DFT results

We ran PBEsol on hexagonal Mg2Ni (P6222) (+0.75% biaxial strain in the (10-10) plane) and found that its volume per atom is 16.8 A^3/atom. Measurements on unstrained Mg2Ni (P6222) find a volume of 17.25 Å³/atom (diffraction). We ran PBE on monoclinic Mo2 S2 Sb1 (P2₁/m) (uniaxial strain ε = -1% along [001]) and found that its volume per atom is 19.2 A^3/atom. As measured, unstrained Mo2 S2 Sb1 (P21/m) has a volume of 18.68 Å³/atom (diffraction). We ran PBEsol on tetragonal scandium tantalum vanadium oxide Sc₂TaVO₈ (I4̄) ((001)-plane biaxial strain: -3%) and found that its volume per atom is 10.2 A^3/atom. When 2H-SiGe (uniaxial strain ε = +1.2% along [112̄0]) is calculated with PBEsol, the volume per atom is 21.6 A^3/atom. When hexagonal tungsten vanadium antimonide WVSb₂ (P6̄m2) is calculated with PBE, the volume per atom is 19.5 A^3/atom. When orthorhombic C2 Ge2 Mo3 Pb1 (Cmm2) is calculated with r2SCAN, the volume per atom is 18.6 A^3/atom. When cubic intermetallic YPb₃ (Pm3̄m) (at a pressure of 10 GPa) is calculated with PBEsol, the volume per atom is 24.3 A^3/atom. Experiment gives YPb3 (Pm-3m) at ambient pressure a volume of 28.05 Å³/atom (diffraction). When tetragonal titanium hydride TiH (P4₂/mmc) (at a pressure of 10 GPa) is calculated with LDA, the volume per atom is 8.9 A^3/atom. We ran rigid-ion Morse (force field) on perovskite MgGeO₃ (Pnma) (uniaxial strain ε = +3% along [001]) and found that its volume per atom is 9.5 A^3/atom. When unstrained MgGeO3 (C2/c) is measured, the volume is 10.88 Å³/atom (293 K, diffraction). We ran optB88-vdW on orthorhombic As2 Se2 Sn1 Ti1 (Imm2) and found that its volume per atom is 23.3 A^3/atom. When tetragonal hafnium tin oxide HfSn₃O₈ (P4̄2m) (at a pressure of 2 GPa) is calculated with r2SCAN, the volume per atom is 11.2 A^3/atom. When LaSi2NbO8 (I-4m2) (+1.6% biaxial strain in the (100) plane) is calculated with CHGNet 0.3.0+D3(BJ) (machine-learned potential), the volume per atom is 12.3 A^3/atom.